| Crystal | Space group | System | Functional | Calculated band gap [eV] | experiment |
|---|---|---|---|---|---|
| In9Al3S14 | Pm | - | DFT (PBEsol) | 0.00 | - |
| Sb2Se3 | Pnma | two-dimensional structure, 2 layers | HSE06@PBE | 1.20 | bulk Sb2Se3 (orthorhombic, (Sb2Se3)n ribbons along c, Pnma): band gap 1.29 eV (single crystal, 300 K, optical absorption) |
| GeO2 | P63/mmc | - | HSEsol | 4.89 | GeO2 (rutile, P42/mnm): band gap 4.68 eV (10 K, optical absorption) |
| scheelite-type ReNaO4(001) slab | - | 5.8 Å film | HSE06@PBE | 5.41 | - |
| GaSe | P-6m2 | two-dimensional structure, 1 layer | HSE06@PBE | 2.85 | GaSe (monolayer, P-6m2): band gap 3.5 eV (monolayer, film, scanning tunnelling spectroscopy) |
| Rh2O3(0001) slab | R-3c | 9.3 Å film | DFT (PBE) | 0.45 | bulk Rh2O3 (corundum, R-3c): optical gap 1.22 eV (298 K, indirect, reflectance) |
| Fe2P-type Pd2Ge | - | - | rev-vdW-DF2 | 0.00 | - |
| Sc4AlInN6 | C2/m | - | BLYP | 1.04 | - |
| CdInAlO4 | R3m | (11-20) surface, 8.3 Å film | PBE+D3 | 1.24 | - |
| RuWO4(001) slab | P-421m | 11.3 Å film | DFT (PBEsol) | 0.16 | - |
| AlBP2 | P-4m2 | - | DFT-LDA | 0.61 | - |
| antifluorite Mg2Si | - | - | DFT (PBE) | 0.21 | band gap 0.77 eV (cubic) |
| Ge2SbAlSe5 | P3m1 | - | DFT (PBEsol) | 0.26 | - |
| NbTaCS(010) slab | Imm2 | 7.9 Å film | DFT (PBEsol) | 0.00 | - |
| SiC(10-10) slab | P63/mmc | 7.4 Å film | DFT-LDA | 0.00 | bulk SiC (hexagonal, P63mc): band gap 3.0 eV (293 K) |
| FeB-type HfSi(010) slab | - | 9.4 Å film | DFT (PBEsol) | 0.00 | - |
| B2CSe | R3m | - | rev-vdW-DF2 | 0.52 | - |
| Ta2O5 | Pmmn | - | HSE06@PBE | 4.08 | Ta2O5 (phase not stated): band gap 4.0 eV |
| β-Ge3N4(0001) slab | - | 6.2 Å film | PBE0@PBE | 2.85 | - |
| BAs | P-6m2 | two-dimensional structure, 1 layer | r2SCAN meta-GGA | 0.99 | bulk BAs (zincblende, F-43m): band gap 1.83 eV (single crystal, UV-Vis transmission) |
| TlMoCs2F6(110) slab | Fm-3m | 13.5 Å film | HSE06@PBE | 2.38 | - |
| AlGaB4As6 | Cm | - | HSE06@PBE | 0.99 | - |
| Cd3Mg3S3Te2Se(10-10) slab | P31m | 19.5 Å film | RPBE | 1.76 | - |
| TiO2 | - | (100) thin film, about 14 Å thick, with Se for the outermost O | DFT (PBE) | 0.00 | - |